PBEsol predicts that CdBa2AsP (Ima2) has a volume of 30.8 Å³/atom.
PBEsol gives Pb2NaRbSb2 (Cm) a volume of 35.7 Å³/atom.
PBEsol gives TiNb2Mo5 (I4/mmm) a volume of 15.8 Å³/atom.
PBEsol predicts that ZnHgAs4 (F222) has a volume of 23.0 Å³/atom.
r2SCAN predicts that CaCuPtGe2 (I-4m2) has a volume of 18.1 Å³/atom.
PBEsol gives InZr2Mg (P4/mmm) a volume of 21.1 Å³/atom.
PBEsol gives NiHfGe (P63mc) a volume of 15.2 Å³/atom.
PET-OMat-S (machine-learned potential) gives CoNbGe2 (P4/nmm) a volume of 15.1 Å³/atom.
EAM (force field) predicts that TaW5 (C2/m) has a volume of 16.1 Å³/atom.
PBEsol predicts that GaZn3Mo2Ta4 (Amm2) has a volume of 15.5 Å³/atom.
PBEsol predicts that Au4Ti (I4/m) has a volume of 16.5 Å³/atom.
r2SCAN gives Zr4TiPt (Amm2) a volume of 20.4 Å³/atom.
r²SCAN+D3(BJ) predicts that BrI (Cmcm) has a volume of 37.2 Å³/atom.
PET-OMat-S (machine-learned potential) gives Co3Fe2Pt4Mn (P2/m) a volume of 13.4 Å³/atom.
HSE06 predicts that AlMo2W (P42/mmc) has a volume of 15.0 Å³/atom.
PBEsol predicts that Mg3SbAs5 (Cc) has a volume of 22.4 Å³/atom.
PBEsol gives V3Se4 (C2/m) (remark: not the ground state) a volume of 17.1 Å³/atom. Experimentally, V3Se4 (C2/m) has a volume of 18.24 Å³/atom (diffraction).
PBEsol gives Hf2FeIn (P4/mmm) a volume of 18.0 Å³/atom.
optB88-vdW gives PbBaCl4 (P4/mmm) a volume of 30.8 Å³/atom.
GAM predicts that FeHfB4 (Cmmm) has a volume of 8.2 Å³/atom.
PBEsol predicts that RbZnI3 (C2/m) has a volume of 40.6 Å³/atom.
HSE06 gives GaZnAg (P3m1) a volume of 16.8 Å³/atom.
HSE06 gives CdCu2GeS2Se2 (Fmm2) a volume of 21.7 Å³/atom.
LDA gives CdLi2SiTe2Se2 (C2) a volume of 25.6 Å³/atom.